{"compound": "MgS2", "space_group": "No. 205", "method": "DFT (PBEsol)", "volume [Å³ per atom]": 18.6}
{"compound": "Si6CSn4Ge", "space_group": "No. 1", "method": "DFT (PBEsol)", "volume [Å³ per atom]": 22.2}
{"compound": "Co8BC3", "space_group": "C2/m", "method": "HSE06 hybrid DFT", "remark": "doubtful", "volume [Å³ per atom]": 9.3}
{"compound": "Cs2InCl5", "space_group": "No. 107", "method": "PET-OMat-S+D3(BJ) (machine-learned potential)", "volume [Å³ per atom]": 36.2}
{"compound": "monoclinic CsSnCl3", "space_group": "P21/c", "method": "PET-MAD-S 1.6+D3(BJ) (machine-learned potential)", "remark": "doubtful: it relaxed to a cell whose proportions differ from the given one's by over 8%", "volume [Å³ per atom]": 33.7, "measured": "volume 34.30 Å³/atom (diffraction)"}
{"compound": "LaPd", "space_group": "No. 11", "method": "r2SCAN meta-GGA", "volume [Å³ per atom]": 25.6}
{"compound": "YbPt3", "space_group": "No. 221", "method": "PET-OMat-S (machine-learned potential)", "volume [Å³ per atom]": 17.0, "measured": "volume 16.67 Å³/atom (diffraction)"}
{"compound": "Y4Ga2SnGe3", "space_group": "No. 8", "method": "DFT (PBEsol)", "volume [Å³ per atom]": 21.8}
{"compound": "Ag2ZnSiSe2Te2", "space_group": "No. 42", "method": "HSE06 hybrid DFT", "volume [Å³ per atom]": 27.3}
{"compound": "NaBeP", "space_group": "No. 129", "method": "r2SCAN+D4", "volume [Å³ per atom]": 15.6}
{"compound": "Fe2NiAs", "space_group": "No. 139", "method": "DFT (PBEsol)", "volume [Å³ per atom]": 11.6}
{"compound": "KNaTc2Cl12", "space_group": "R-3m", "method": "DFT (PBEsol)", "volume [Å³ per atom]": 24.4}
{"compound": "magnesium molybdate", "space_group": "No. 125", "method": "HSE06 hybrid DFT", "volume [Å³ per atom]": 10.7, "measured": "MgMoO4 (C2/m): volume 13.23 Å³/atom (293 K, diffraction)"}
{"compound": "MnFe5Ni6", "space_group": "C2/m", "method": "r2SCAN meta-GGA", "volume [Å³ per atom]": 11.4}
{"compound": "copper zinc germanium selenide", "space_group": "No. 42", "method": "PET-OMat-S (machine-learned potential)", "volume [Å³ per atom]": 22.5, "measured": "Cu2ZnGeSe4 (I-42m): volume 21.73 Å³/atom (diffraction)"}
{"compound": "MnPdNi", "space_group": "No. 187", "method": "DFT (PBEsol)", "volume [Å³ per atom]": 12.9}
{"compound": "La2Y2Hf3", "space_group": "No. 38", "method": "MS0", "volume [Å³ per atom]": 27.9}
{"compound": "Cd5SSe4", "space_group": "Cm", "method": "DFT (PBEsol)", "volume [Å³ per atom]": 27.5}
{"compound": "Hf2ZrAlN", "space_group": "No. 36", "method": "PET-OMAD-S (machine-learned potential)", "volume [Å³ per atom]": 16.6}
{"compound": "CoGa2", "space_group": "No. 63", "method": "PET-OMat-S (machine-learned potential)", "volume [Å³ per atom]": 14.0}
{"compound": "NaTaN2", "space_group": "No. 122", "method": "DFT (PBEsol)", "volume [Å³ per atom]": 15.6}
{"compound": "Nb3MoCN2", "space_group": "No. 71", "method": "r2SCAN meta-GGA", "volume [Å³ per atom]": 11.8}
{"compound": "RuPt2", "space_group": "I4/mmm", "method": "PET-OMAD-S (machine-learned potential)", "volume [Å³ per atom]": 14.4}
{"compound": "Hf3CoGe2", "space_group": "Pnma", "method": "DFT (PBEsol)", "volume [Å³ per atom]": 17.3}
{"compound": "Co2Au10InSn3", "space_group": "No. 8", "method": "PET-OMat-S (machine-learned potential)", "volume [Å³ per atom]": 18.7}
{"compound": "TiRh2", "space_group": "Cmmm", "method": "r2SCAN meta-GGA", "volume [Å³ per atom]": 14.2}
{"compound": "La2Al2SiGeO10", "space_group": "No. 5", "method": "SevenNet-l3i5+D3(BJ) (machine-learned potential)", "volume [Å³ per atom]": 11.8}
{"compound": "YRuRhSn", "space_group": "F-43m", "method": "r2SCAN meta-GGA", "volume [Å³ per atom]": 17.8}
{"compound": "CaMg5Zn2", "space_group": "No. 71", "method": "DFT (PBEsol)", "volume [Å³ per atom]": 21.9}
{"compound": "BaAgCuAs2", "space_group": "P4/nmm", "method": "SevenNet-0 (machine-learned potential)", "volume [Å³ per atom]": 21.8}
{"compound": "MgPd2Cu", "space_group": "Fm-3m", "method": "r2SCAN meta-GGA", "volume [Å³ per atom]": 14.2}
{"compound": "Fe6SiSnGe", "space_group": "No. 174", "method": "DFT (PBEsol)", "volume [Å³ per atom]": 12.6}